{"formula": "In4AsSb3", "sg": "P-43m", "xc": "PBEsol", "lowest zone-centre optic mode frequency (negative when imaginary) [cm⁻¹]": 38.56}
{"formula": "LaMnSi2", "sg": "Cmcm", "case": "+2.4% biaxial strain in the (100) plane", "xc": "PBE", "cell volume per atom [Å³ per atom]": 19, "lab value": "unstrained LaMnSi2 (Cmcm): volume = 18.86 Å³/atom (293 K, diffraction)"}
{"formula": "LaCo3B4O12", "sg": "R32", "xc": "LAK", "m_e* [mₑ]": 2.25}
{"formula": "Mg4GeSiO8", "sg": "P3m1", "xc": "r2SCAN", "lattice constant a [angstrom]": 5.955, "cell parameter along the c axis [angstrom]": 4.856, "ρ [g cm⁻³]": 3.629, "mean NN distance [angstrom]": 1.802}